crystal	symmetry	expt.	functional	atomic volume [Å^3/atom]
tetragonal AuBaSb	I4_1md	AuBaSb (P63/mmc): volume 30.23 Å³/atom (diffraction)	r2SCAN meta-GGA	31.3